Calculated properties

With DFT (PBEsol), we obtain for ZrCu2In (space group Pmmm) a volume of 16.4 Å³/atom. Experimentally, ZrCu2In (Fm-3m) has a volume of 16.15 Å³/atom (diffraction).
Calculations on Ga₃GeLa₂ (space group Pmm2, No. 25) with PET-MAD-S 1.6 (machine-learned potential) (remark: without LO-TO splitting) yield a top optical phonon of 250 cm-1.
With r2SCAN+D3(BJ)-ATM, we obtain for ordered K₀.₅Rb₀.₅TlO (space group Cm, No. 8) a static permittivity of 9.4.
Calculations on As₅Ga₆P (space group P4̄m2, No. 115) with PET-MAD-S 1.6 (machine-learned potential) yield an energy of formation of -0.45 eV/atom.
With MACE-MPA-0 (machine-learned potential), we obtain for Ti2MoPd (space group P4/mmm) a volume of 15.9 Å³/atom.
Calculations on CdLuZnZr (space group I4/mmm, No. 139) with HSE12s yield a calculated band gap of 0.00 eV.
Calculations on PbPtS₆Zr (space group P3m1, No. 156) with hybrid DFT (HSE06) yield a calculated band gap of 0.81 eV.
With DFT (LDA), we obtain for NPtV₃ (space group Pm3̄m, No. 221) a lowest optical phonon at the zone centre (negative if imaginary) of 152.8 cm⁻¹.
Calculations on AuFe₄Zr (space group F4̄3m, No. 216) with HISS yield a volume of 14.9 Å³/atom.
With PET-OMat-S (machine-learned potential), we obtain for Ca2Ag3Au (space group R-3m) (on the lattice of Ca2Pd3Au) a lowest optical phonon at the zone centre (negative if imaginary) of 50.68 cm⁻¹.
With DFT (r2SCAN), we obtain for Ni4Ga3Ge (space group P4/mmm) an elastic constant C33 of 200.3 GPa, an elastic constant C44 of 50.34 GPa, a Poisson's ratio (Hill average) of 0.392, a longitudinal speed of sound in a polycrystal of 4.990 km/s, a transverse speed of sound in a polycrystal of 2.106 km/s and an elastic Debye temperature of 309.1 K.
Calculations on InO₇TaY₂ (space group Ama2, No. 40) with MACE-MPA-0 (machine-learned potential) yield an energy of formation of -3.09 eV/atom.
With r2SCAN+D3(BJ)-ATM, we obtain for HgNa₂Se₄Si (space group I4̄2m, No. 121) a hole mass (harmonic mean over directions) of 1.113 m_e and a highest zone-centre vibration of the computed cell of 436.0 cm⁻¹.
With DFT (r2SCAN), we obtain for Ba₃LaO₄ (space group C2/m, No. 12) a density of states within about 0.2 eV of the Fermi level of 0.224 states/eV per atom.
Calculations on Li6As2O6SeS (space group R3) with MACE-MPA-0 (machine-learned potential) (remark: doubtful: it relaxed to a cell whose proportions differ from the given one's by over 8%; without LO-TO splitting) yield a top optical phonon of 957 cm-1.
With DFT (LDA), we obtain for Mg₃BN₃ (magnesium boronitride) (space group P4/mmm, No. 123) (remark: doubtful: the gap is so narrow that the bands may be inverted) a mean electron mass of 0.27 m_e.
Calculations on PtV (space group P4/nmm, No. 129) with OFR2 yield a volume of 14.3 Å³/atom. Experiment gives PtV (P4/mmm) a volume of 14.08 Å³/atom (diffraction).
Calculations on GeS₄Sb₂ (space group R3̄m, No. 166) ((0001)-plane biaxial strain: -2%) with r2SCAN+rVV10 (remark: without LO-TO splitting) yield a top optical phonon of 308 cm-1.
Calculations on CaInScSe₃ (space group Cmcm, No. 63) with hybrid DFT (HSE06) yield a volume of 27.4 Å³/atom.
With DFT (PBEsol), we obtain for chalcopyrite zinc tin diarsenide a volume of 25.0 Å³/atom. In the lab, it shows a volume of 25.04 Å³/atom (diffraction).
Calculations on Ni₃Rh₂ (space group I4/mmm, No. 139) with DFT (PBEsol) yield a density of states within about 0.2 eV of the Fermi level of 1.920 states/eV per atom, a spin polarisation near the Fermi level of -13.89 %, a shear modulus (Hill average) of 104.1 GPa, a Young's modulus (Hill average) of 272.9 GPa, an elastic constant C11 of 401.5 GPa and an elastic constant C12 of 153.3 GPa.
Calculations on CdMn₄Nb (space group F4̄3m, No. 216) with DFT (PBEsol) (remark: without LO-TO splitting) yield a top optical phonon of 321 cm-1.
With DFT (PBEsol), we obtain for WCoPt (space group Imm2) (+2% uniaxial strain along [010], other dimensions held) a calculated band gap of 0.00 eV.
Calculations on Ge₂PbSnTe₆ (space group P312, No. 149) ((0001) biaxial strain, ε∥ = +1%, ε⊥ = 0) with r2SCAN+SOC yield a density of states within about 0.2 eV of the Fermi level of 0.291 states/eV per atom.